First-principles data

- triclinic AuCu$_2$GaS$_4$ (P1): PET-OMAD-S (machine-learned potential) average volume per atom 18.6 Å³/atom
- 9R-zinc sulfide (R3m): HSE06 average volume per atom 20.0 Å³/atom; vs expt.: ZnS (10-layer polytype, P63mc): volume 19.76 Å³/atom (diffraction)